According to DFT (PBEsol), C4TaV3 (Pm-3m, #221) has a min. optical phonon freq. at Γ (imag. as negative) of 192.1 1/cm.
At the r2SCAN meta-GGA level, C2TaW (P-3m1, #164) shows a DOS near EF (about ±0.2 eV) of 0.440 states/eV per atom and an average Fermi velocity of 4.751 10⁵ m/s.
At the r2SCAN meta-GGA level, Mg5Ge3H (I4/mcm) (remark: doubtful: it includes the strain energy of another functional's geometry) shows a formation energy of -0.2 eV atom⁻¹.
At the DFT (PBE) level, As4CaCo6 (P-6m2, #187) shows a max. atomic spin moment ms of 0.120 μB.
According to DFT (PBE), CVW (Pmn2_1, #31) (-0.8% [100] uniaxial strain) has a DOS near EF (about ±0.2 eV) of 0.538 states/eV per atom, an energy relative to the unstrained structure of 0.972 meV/atom and a tension-positive uniaxial stress of -3.095 GPa.
According to DFT (PBEsol), IrCuAl4 (I422) has a computed Eg of 0.0 eV.
At the DFT (PBE) level, Cr6ErGe6 (P6/mmm, #191) (remark: 4f levels left out) shows a computed k-mesh bandgap (can be wider than the actual bandgap, values under 0.1 eV given as 0) of 0.00 eV.
At the DFT (PBEsol) level, PdAg2ZnAl4 (Amm2) (+0.8% biaxial strain in the (010) plane) shows a DOS near EF (about ±0.2 eV) of 0.248 states/eV per atom and an average in-plane normal stress (+ tensile, − compressive) of 1.399 GPa.
At the DFT (PBE) level, rock-salt cadmium(II) telluride shows a cell volume per atom of 29 Å³/atom. In the lab, CdTe (F-43m) shows a volume of 34.01 Å³/atom (diffraction).
At the DFT (PBEsol) level, lead(II) pyrophosphate (P2_1/c, #14) (ε_biax = +3% in the (001) plane) shows an a of 5.273 Å, a b-axis lattice constant of 10.47 Å, a lattice parameter c of 7.149 Å, a calculated density of 5.415 g/cm^3, a nearest-neighbor distance averaged over all atoms of 1.666 Å and a shortest center-to-vertex distance in the P coordination polyhedron of 1.517 Å. In the lab, unstrained Pb2P2O7 (P-1) shows a density of 6.52 g/cm³.
According to PET-OMat-S (machine-learned potential), BaO6PbTi2 (Amm2, #38) (at p = 9 GPa) has a cell volume per atom of 12 Å³/atom.
At the DFT (PBE) level, CMoN4Ti4 (Imm2, #44) shows a cell volume per atom of 10 Å³/atom.